First-principles data

When ordered InAs₀.₂₅P₀.₇₅ in Amm2 is calculated with HSE06 hybrid DFT, the computed Eg^dir is 1.04 eV and the computed band gap with SOC is 0.98 eV. When Cr₃AlMg₂S₈ in R3̄m is calculated with HSE06 hybrid DFT, the computed Eg^dir is 3.14 eV. We ran HSE06 hybrid DFT on strontium thioaluminate in Fddd and found that its computed Eg^dir is 4.85 eV, its computed band gap with SOC is 4.82 eV, its mass per unit volume is 2.72 g/cm^3 and its energy relative to the most stable decomposition products is -90 meV/atom. We ran HSE06 hybrid DFT on Ba₃Ti₃O₁₂B₂ in P6̄2m and found that its computed Eg^dir is 4.17 eV, its mass per unit volume is 5.03 g/cm^3 and its energy relative to the most stable decomposition products is 21 meV/atom. When Ir₂Ba₄O₉ in P321 is calculated with r2SCAN meta-GGA, the computed Eg^dir is 0.07 eV. We ran HSE06 hybrid DFT on Nd₃SbO₇ in Cmcm (remark: 4f levels left out) and found that its computed Eg^dir is 4.86 eV and its computed band gap with SOC is 4.59 eV. When Zr₅K₄O₁₂ in P3̄m1 is calculated with HSE06 hybrid DFT, the computed Eg^dir is 4.61 eV and the computed band gap with SOC is 4.61 eV. When MgSb₄Se₇ in P3̄m1 is calculated with HSE06 hybrid DFT, the computed Eg^dir is 0.50 eV and the computed band gap with SOC is 0.37 eV. We ran r²SCAN+rVV10 on InSiAs in Imm2 and found that its computed Eg^dir is 0.92 eV. When NbLi₈O₆ in P1̄ is calculated with HSE06 hybrid DFT, the computed Eg^dir is 2.03 eV. We ran r²SCAN+rVV10 on MgCd2Se3 in Imm2 and found that its computed Eg^dir is 1.69 eV. We ran HSE06 hybrid DFT on Tb₃NS₃ in Pnma (remark: 4f levels left out) and found that its computed Eg^dir is 2.26 eV and its computed band gap with SOC is 2.23 eV. When ZnBa₂TeO₆ in Fm3̄m is calculated with HSE06 hybrid DFT, the computed Eg^dir is 2.67 eV. We ran HSE06 hybrid DFT on K₄As₂Se₅ in Cm and found that its computed Eg^dir is 2.41 eV and its computed band gap with SOC is 2.32 eV. We ran HSE06 hybrid DFT on Bi3Ge6WO18 in P1 and found that its computed Eg^dir is 2.83 eV. We ran HSE06 hybrid DFT on Ba2Ca2Bi3 in C2/m and found that its computed Eg^dir is 0.97 eV and its computed band gap with SOC is 0.59 eV. When nickel orthotitanate in Fd3̄m is calculated with HSE06 hybrid DFT, the computed Eg^dir is 4.89 eV, the mass per unit volume is 5.27 g/cm^3 and the energy relative to the most stable decomposition products is -6 meV/atom. We ran HSE06 hybrid DFT on barium dititanate in Pnma and found that its computed Eg^dir is 4.87 eV, its computed band gap with SOC is 4.70 eV, its mass per unit volume is 4.71 g/cm^3 and its energy relative to the most stable decomposition products is -14 meV/atom. Measurements on BaTi2O5 (C2) find a band gap of 3.4 eV (single crystal, optical absorption edge). Measurements on BaTi2O5 (monoclinic, C2) find a density of 5.2 g/cm³ (single crystal). We ran HSE06 hybrid DFT on α-magnesium silver antimonide and found that its computed Eg^dir is 0.75 eV and its computed band gap with SOC is 0.28 eV. In experiments on it, the band gap is 0.16 eV (estimate from experiment). When hexagonal perovskite Nb₄Ba₅O₁₅ is calculated with HSE06 hybrid DFT, the computed Eg^dir is 4.17 eV and the computed band gap with SOC is 4.13 eV. When it is measured, the smallest direct gap is 3.9 eV (powder, diffuse reflectance) and the band gap is 3.85 eV (layered perovskite). When BiCu3Te3 in R-3 is calculated with HSE06 hybrid DFT, the computed Eg^dir is 1.26 eV. We ran HSE06 hybrid DFT on Cd₄B₆O₁₃ in I4̄3m and found that its computed Eg^dir is 4.32 eV and its computed band gap with SOC is 4.19 eV. When Ba2GeTe2Se2 in P21/m is calculated with HSE06 hybrid DFT, the computed Eg^dir is 1.64 eV and the computed band gap with SOC is 1.50 eV. We ran HSE06 hybrid DFT on Mg2GeO4 in Pnma and found that its computed Eg^dir is 5.47 eV. Experimentally, Mg2GeO4 (spinel, Fd-3m) has an optical gap of 5.1 eV (film, spectroscopic ellipsometry). We ran HSE06 hybrid DFT on MnY₂SbO₇ in Imma and found that its computed Eg^dir is 2.22 eV. When NiHg₂TeO₆ in R3̄ is calculated with r²SCAN+U+rVV10, the computed Eg^dir is 0.85 eV and the computed band gap with SOC is 0.79 eV. When Ba2LuBiO6 in R-3 is calculated with HSE06 hybrid DFT, the computed Eg^dir is 3.52 eV. When Pa₃LiO₈ in Pm3̄m is calculated with r2SCAN meta-GGA, the computed Eg^dir is 3.03 eV. We ran HSE06 hybrid DFT on TiGeTe₄ in Cmc2₁ and found that its computed Eg^dir is 0.86 eV. When In2MoO6 in P42/mnm is calculated with r²SCANh, the computed Eg^dir is 2.18 eV and the mass per unit volume is 6.39 g/cm^3. When cubic silicon nitride is calculated with HSE06 hybrid DFT, the computed Eg^dir is 4.82 eV, the mass per unit volume is 4.06 g/cm^3 and the energy relative to the most stable decomposition products is 138 meV/atom. In the lab, it shows a band gap of 4.8 eV (c (cubic)) and a density of 4.03 g/cm³ (γ, spinel). We ran HSE06 hybrid DFT on InAgSiSe₄ in I4̄ and found that its computed Eg^dir is 2.47 eV.